Compound & Symmetry & Method & Bulk modulus (Reuss bound) at 300 K calculated with r²SCAN [GPa] & experimental value \\
\hline
ScNiZn & Cmcm, orthorhombic & r2SCAN, Reuss's bound at 300 K & 109.1 & - \\
V$_{3}$Ga$_{2}$N & P4$_{1}$32, cubic & r2SCAN+rVV10, Reuss's bound at 300 K & 209.4 & - \\
ZrTa$_{2}$C$_{3}$ & P-3m1, trigonal & r2SCAN, Reuss's bound at 300 K & 291.8 & - \\
LaAsS & Pnma, orthorhombic & r2SCAN, Reuss's bound at 300 K & 72.6 & - \\
ZrTaN & P4/nmm, tetragonal & r2SCAN, Reuss's bound at 300 K & 217.0 & - \\
TaGe$_{2}$ & P6$_{2}$22, hexagonal & r2SCAN, Reuss's bound at 300 K & 155.7 & - \\
HfMoGe & Pnma & r2SCAN, Reuss's bound at 300 K & 181.9 & - \\
zircon-type LuVO$_{4}$ & - & r2SCAN, Reuss's bound at 300 K & 145.7 & bulk modulus 147 GPa (powder, high-pressure X-ray diffraction in methanol-ethanol) \\
Bi$_{4}$As$_{3}$Se & Pm, monoclinic & r2SCAN+rVV10, Reuss's bound at 300 K & 39.1 & - \\
Zr$_{5}$Sb$_{3}$O & P6$_{3}$/mcm, hexagonal & r2SCAN, Reuss's bound at 300 K & 125.5 & - \\
ZrNbN & P4/nmm, tetragonal & r2SCAN, Reuss's bound at 300 K & 203.0 & - \\
B2 TiRu & Pm-3m, cubic & r2SCAN, Reuss's bound at 300 K & 223.7 & - \\
TaW$_{3}$ & Immm, orthorhombic & r2SCAN, Reuss's bound at 300 K & 284.7 & - \\
ZrNb$_{3}$C$_{4}$ & R-3m, rhombohedral & r2SCAN+rVV10, Reuss's bound at 300 K & 284.9 & - \\
CrB-type NbB & - & r2SCAN, Reuss's bound at 300 K & 264.1 & - \\
α-MoB & - & r2SCAN, Reuss's bound at 300 K & 314.0 & bulk modulus 311 GPa (powder, angle-dispersive X-ray diffraction in a diamond anvil cell) \\
TiRhSi & Pnma, orthorhombic & r2SCAN, Reuss's bound at 300 K & 193.5 & - \\
MgRuP & Pnma, orthorhombic & r2SCAN, Reuss's bound at 300 K & 150.0 & - \\
Nb2GaC MAX phase & P63/mmc & r2SCAN, Reuss's bound at 300 K & 180.5 & - \\
BiBO$_{3}$ & P2$_{1}$/c, monoclinic & r2SCAN, Reuss's bound at 300 K & 56.4 & - \\
Zn$_{2}$TiO$_{4}$ & P4$_{3}$22, tetragonal & r2SCAN, Reuss's bound at 300 K & 171.4 & Zn2TiO4 (alloy, Fd-3m): bulk modulus 162 GPa (synchrotron XRD in a diamond-anvil cell) \\
wolframite-type ScTaO$_{4}$ & P2/c, monoclinic & r2SCAN, Reuss's bound at 300 K & 186.1 & - \\